Simulation summary

## Sn$_2$GeSi$_3$N$_8$ (Pm)
PBE results
mean atomic volume: 12.9 A^3/atom

## diamond-cubic Ge (Fd-3m)
PW91 results
mean atomic volume: 23.9 A^3/atom
lab value: volume = 22.64 Å³/atom (298 K, diffraction)

## NbZrO$_4$ (Pmn2$_1$)
PBEsol results
mean atomic volume: 12.2 A^3/atom

## SrCd2O3 (Cmmm)
PBEsol results
mean atomic volume: 16.1 A^3/atom

## HfVO$_4$ (Cmmm)
CHGNet 0.3.0 (machine-learned potential) results
mean atomic volume: 11.5 A^3/atom

## TaNbN2 (P321), +1.5% uniaxial strain along [1-100]
SevenNet-l3i5 (machine-learned potential) results
mean atomic volume: 11.8 A^3/atom

## Li8ZrO6 (R-3)
rigid-ion Morse (force field) results
mean atomic volume: 9.1 A^3/atom

## Ti$_2$PtPdSi$_4$ (Pm), at a pressure of 5 GPa
PBE results
mean atomic volume: 14.5 A^3/atom

## Si$_7$C (P$\bar{4}$3m)
PBEsol results
mean atomic volume: 17.2 A^3/atom

## D022 VNi$_3$, +0.5% strain applied along the [001] axis
MEAM (force field) results
mean atomic volume: 12.0 A^3/atom
lab value: unstrained VNi3 (I4/mmm): volume = 11.14 Å³/atom (diffraction)

## KSr$_2$AsI$_2$ (P$\bar{6}$m2)
PBE+D3(BJ) results
mean atomic volume: 37.2 A^3/atom

## InGa$_2$N$_3$ (P6$_3$mc), ε$_{biax}$ = -0.5% in the (0001) plane
PET-MAD-S 1.6 (machine-learned potential) results
mean atomic volume: 12.6 A^3/atom

## Pb$_2$ZrTiO$_6$ (Amm2), -2% strain applied along the [010] axis
PBE results
mean atomic volume: 14.6 A^3/atom

## GeC$_4$Si$_3$ (P3m1), at a pressure of 10 GPa
PBE results
mean atomic volume: 10.7 A^3/atom

## PdHgPb4 (I422), +1% uniaxial strain along [001]
optB88-vdW results
mean atomic volume: 27.2 A^3/atom

## Mg$_6$CdZnO$_8$ (P2/m), ε$_{biax}$ = +0.5% in the (010) plane
r²SCAN results
mean atomic volume: 9.9 A^3/atom